Simulation summary

* cubic perovskite YAlO3: TPSS volume 10.1 Å³/atom [expt.: YAlO3 (P63/mmc): volume = 12.34 Å³/atom (diffraction)]
* TaNbN in P3m1, #156, +1% uniaxial strain along [0001]: PET-OMAD-S (machine-learned potential) volume 13.3 Å³/atom
* beta-brass (CuZn): LDA volume 11.8 Å³/atom [expt.: volume = 12.77 Å³/atom (diffraction)]
* ordered ZrGe0.5Si0.5O4 in P3, #143, -0.75% uniaxial strain along [11-20]: CHGNet 0.3.0+D3(BJ) (machine-learned potential) volume 24.0 Å³/atom
* Hf2CS2 in I4/mmm: PBE+D3(BJ) volume 19.7 Å³/atom
* ordered ZnSi0.5Ge0.5N2 in Pc, #7, -2% biaxial strain in the (001) plane: MACE-MPA-0 (machine-learned potential) volume 11.0 Å³/atom
* Ta2NiS5 in Cmcm, #63: PET-OMAD-S+D3(BJ) (machine-learned potential) volume 17.6 Å³/atom
* SrSnO2 in P4mm, #99: PET-OMat-S (machine-learned potential) (remark: doubtful: it relaxed to a cell whose proportions differ from the given one's by over 8%) volume 18.8 Å³/atom
* LaRu3Si2 in P6/mmm: PBEsol volume 16.3 Å³/atom [expt.: LaRu3Si2 (P63/m): volume = 16.55 Å³/atom (diffraction)]
* Pb2FeAsO6 in Fm-3m, #225, at 5 GPa: PBEsol volume 11.4 Å³/atom
* Li2CoGeO4 in P2/m: PBEsol volume 8.8 Å³/atom
* ordered Ge0.8Sn0.2 in C2/m, #12: LDA volume 23.9 Å³/atom
* Sn2SiC in R3m, #160, at 6 GPa: r2SCAN+rVV10 volume 18.5 Å³/atom
* Al3As2Sb in P3m1, #156, -1.5% uniaxial strain along [0001]: r2SCAN+D3(BJ) volume 24.5 Å³/atom
* ordered In0.5Ga0.5Se in I222, #23, -0.5% uniaxial strain along [010]: MACE-MPA-0 (machine-learned potential) volume 26.7 Å³/atom
* wurtzite MgTe, +1% biaxial strain in the (11-20) plane: PET-MAD-S 1.6 (machine-learned potential) volume 34.2 Å³/atom [expt.: unstrained MgTe (P63mc): volume = 32.42 Å³/atom (diffraction)]